Computed values

According to HSE06 hybrid DFT, macedonite (PbTiO3) (remark: doubtful: it relaxed to a cell whose proportions differ from the given one's by over 8%) has a cell volume per atom of 13.5 Å^3/atom. In experiments on it, the volume is 12.67 Å³/atom (158 K, diffraction). At the MS-PBEl level, HfTaNbC3 [I4mm] shows a cell volume per atom of 11.5 Å^3/atom. At the HSE06 hybrid DFT level, TiRuRh2 [P4/mmm] shows a cell volume per atom of 13.8 Å^3/atom. According to GGA-PBEsol, RuNiP [No. 216] has a cell volume per atom of 12.6 Å^3/atom. According to rMS-RPBEl, Al2AsSb [No. 129] has a cell volume per atom of 20.6 Å^3/atom. At the BEEF-vdW level, W2IrNi [No. 25] shows a cell volume per atom of 14.5 Å^3/atom. According to PET-OMAD-S (machine-learned potential), CrB4 [No. 71] (biaxially strained by +0.8% in the (001) plane) has a cell volume per atom of 7.4 Å^3/atom. As measured, unstrained CrB4 (Immm) has a volume of 7.48 Å³/atom (293 K, diffraction). At the r2SCAN meta-GGA level, CsNO3 [Pmmn] shows a cell volume per atom of 17.6 Å^3/atom. Measurements on CsNO3 (P31) find a volume of 17.70 Å³/atom (diffraction). According to GGA-PBEsol, antiperovskite Ca3SnO [Pm-3m] (+1.5% biaxial strain in the (111) plane) has a cell volume per atom of 22.3 Å^3/atom. When unstrained Ca3SnO (Pm-3m) is measured, the volume is 22.59 Å³/atom (diffraction). According to GGA-PBEsol, SrHOCl [No. 186] has a cell volume per atom of 18.0 Å^3/atom. According to MACE-MPA-0 (machine-learned potential), BaPdSiGe2 [No. 107] (biaxially strained by +1% in the (100) plane) has a cell volume per atom of 21.9 Å^3/atom. According to r2SCAN meta-GGA, Sr2ZnTeO6 [No. 12] has a cell volume per atom of 12.6 Å^3/atom. At the DFT-LDA level, C2F4 [P21/c] (at 4 GPa) shows a cell volume per atom of 9.3 Å^3/atom. At the DFT-LDA level, Hf2PtSi2 [No. 71] shows a cell volume per atom of 15.9 Å^3/atom. According to MACE-MPA-0 (machine-learned potential), BiAsO4 [I41/a] has a cell volume per atom of 13.2 Å^3/atom. When it is measured, the volume is 12.58 Å³/atom (diffraction). At the rigid-ion Morse (force field) level, cassiterite (SnO2) (biaxially strained by +1.2% in the (110) plane) shows a cell volume per atom of 12.2 Å^3/atom. As measured, unstrained SnO2 (P42/mnm) has a volume of 11.91 Å³/atom (diffraction). According to PET-MAD-S 1.6 (machine-learned potential), Mg3ZnO4 [No. 47] (at a pressure of 8 GPa) has a cell volume per atom of 9.0 Å^3/atom. According to MACE-MPA-0 (machine-learned potential), In3Al3P2Sb4 [No. 156] has a cell volume per atom of 29.7 Å^3/atom. At the PET-MAD-S 1.6 (machine-learned potential) level, InGa4PAs4 [R3m] (at 2 GPa) shows a cell volume per atom of 22.7 Å^3/atom. According to r2SCAN meta-GGA, Co2NiSi6 [No. 164] has a cell volume per atom of 12.6 Å^3/atom. According to r2SCAN meta-GGA, Ca3AlN3 [No. 123] (+2% [001] uniaxial strain) has a cell volume per atom of 16.4 Å^3/atom. At the PET-OMAD-S (machine-learned potential) level, Bi2O2Se [No. 139] (at a pressure of 2.5 GPa) shows a cell volume per atom of 17.7 Å^3/atom. As measured, Bi2O2Se (I4/mmm) at ambient pressure has a volume of 18.49 Å³/atom (diffraction). According to HSE06 hybrid DFT, Hf3Sc3Ru4Ga2 [No. 139] has a cell volume per atom of 17.2 Å^3/atom. At the optB86b-vdW level, LaCu2In3 [No. 191] shows a cell volume per atom of 21.4 Å^3/atom. At the PET-OMat-S (machine-learned potential) level, MoAgNi2 [No. 139] shows a cell volume per atom of 13.5 Å^3/atom. At the HISS level, V2AuC [R3m] shows a cell volume per atom of 12.2 Å^3/atom. According to SCAN+rVV10, La2Zn2GeSn [No. 187] has a cell volume per atom of 24.2 Å^3/atom. According to r2SCAN meta-GGA, GaN (+1.2% [11-20] uniaxial strain) has a cell volume per atom of 11.5 Å^3/atom. Experiment gives unstrained GaN (P63mc) a volume of 11.52 Å³/atom (diffraction). At the GGA-PBEsol level, Mg2CuPt3Zn6 [Imm2] shows a cell volume per atom of 15.6 Å^3/atom. At the rMS-RPBEl level, NbRu2Al [Fm-3m] (+1.6% uniaxial strain along [001]) shows a cell volume per atom of 14.7 Å^3/atom. As measured, unstrained NbRu2Al (Fm-3m) has a volume of 14.43 Å³/atom (diffraction). At the HSE06 hybrid DFT level, Ta2NbAu [No. 123] shows a cell volume per atom of 17.7 Å^3/atom. At the mBEEF level, Pb2TiZrO6 [No. 99] (remark: doubtful: it relaxed to a cell whose proportions differ from the given one's by over 8%) shows a cell volume per atom of 14.4 Å^3/atom.